Computed values

According to r²SCAN+U ΔSCF, scaled to measurement, BaO4SiSr (space group P212121, no. 19) has an est. first 4f-to-5d transition energy of Ce(III) in absorption of 3.55 eV.
According to HSE06, La5LuN22Si12 (space group P4nc, no. 104) has a theoretical band-gap energy of 4.5 eV.
According to r2SCAN, the (010) surface plane of alpha′-Ga2S3 (space group Cc, no. 9) has a surface formation energy of 0.5 J/m2.
According to r2SCAN, Bi2MgSe4 (space group P4122, no. 91) has a net magnetization of 0.0 μB per atom.
At the r2SCAN level, Zr6Cu3P8 (space group Pm) shows a rigidity modulus of 70 GPa and an elastic modulus of 177 GPa.
At the HSE06 level, a neutral O vacancy defect in double perovskite Ca2InO6Ta (O-rich) shows a defect formation energy of 5.1 eV.
At the r2SCAN level, the (111) surface of KBa3Zn3Al2Si18 (space group P23) shows a surface formation energy of 0.8 J/m2.
In the lab, Ca5Si3 (I4/mcm) shows a volume of 27.13 Å³/atom (diffraction). According to r2SCAN, Ca5Si3 (space group P63/mcm) has a volume per atom of 28 Å³ per atom.
According to r2SCAN, NaSr2GdSn12O16 (space group Pm) (remark: the magnetic order is undecided) has a largest atom-resolved magnetic moment of 6.89 μB, a magnetisation μ0M of 0.14 T and a min(E_non-FM) − EFM of 0.0 meV per magnetic atom.
According to a learned potential, on slabs that it relaxed and DFT didn't, GeTa2O6 (space group C2/c) has a Wulff-averaged surface energy from slabs optimized by a machine learning interatomic potential without DFT relaxation of 0.67 J/m2, a relative area of the predominant {hkl} family on the equilibrium crystal shape (ECS), from MLIP-optimized slabs without DFT reoptimization of 52 %, a Wulff shape flatness (MLIP-relaxed slabs, no DFT relaxation) of 2.25, an elongation of the Wulff construction from slabs optimized with a machine learning interatomic potential but not with DFT of 1.01 and an equilibrium morphology sphericity (slabs optimised by ML potential, not by DFT) of 0.81.
According to r²SCAN+U, Cu2O4Sr (space group I41/a, no. 88) has a theoretical min. direct gap of 1.09 eV.
According to HSE06, InSc2Te4 (space group Cmcm, no. 63) has a theoretical band-gap energy of 0.0 eV.
According to r²SCAN, from the Fermi surface, Fe3Co4Al (space group Im-3m) has a mean free-carrier plasma frequency ωpl of 5.30 eV.
According to the study of a defect (r²SCAN, against HSE06's band edges), interstitial H in LaOSe (space group I4/mmm) has a ΔHf of the defect at EF = E_VBM + Eg/2 in its most favorable growth limit of 1.29 eV.
At the r²SCAN+U level, Ba8O22V7 (space group C2/m, no. 12) shows a ΔHf of -3.0 eV atom⁻¹.
At the r²SCAN+rVV10 level, the (110) surface plane of AlLiPt2 (space group Fm-3m, no. 225) shows a surface formation energy of 1.7 J/m2.
According to r²SCAN+U, Al5Cu5GeO12 (space group Pm, no. 6) has a sliding energy barrier of 0.86 meV/Å² and a sliding energy barrier (higher value if there are two interlayer gaps) of 0.86 meV/Å².
According to r2SCAN, the (311) surface plane of Fe6Ga2N (space group Fm-3m, no. 225) has a WF of 4.4 eV.
According to r²SCAN+U, NbNiO6Sr2 (space group I4/m, no. 87) has a mass of O2 liberated in step 1 per unit mass of starting material of 1.9 %.
According to r2SCAN, the (213) surface plane of AlHf2Ni2Sb (space group I-42d, no. 122) (nonmagnetic calculation) (remark: may be polar) has a surface formation energy of 2.1 J/m2.
At the r2SCAN level, H at an interstitial site in L12 Al3Sc shows a H binding energy (one added atom) of -0.73 eV, an effective volume of one added hydrogen atom of 4.1 Å3 and a H-induced change in net cell magnetic moment (one atom added) of 0.00 μB.
According to r2SCAN, Ag5Mg3 (space group P2/m, no. 10) has a volume per atom of 18 Å³ per atom.
At the r2SCAN level, Al4Co5Ge2 (space group P-3m1, no. 164) (remark: the magnetic order is undecided) shows a net magnetization of 0.0 μB per atom.
According to r2SCAN, GaH4O8PSr2 (space group I-4, no. 82) has a volume per atom of 11 Å³ per atom.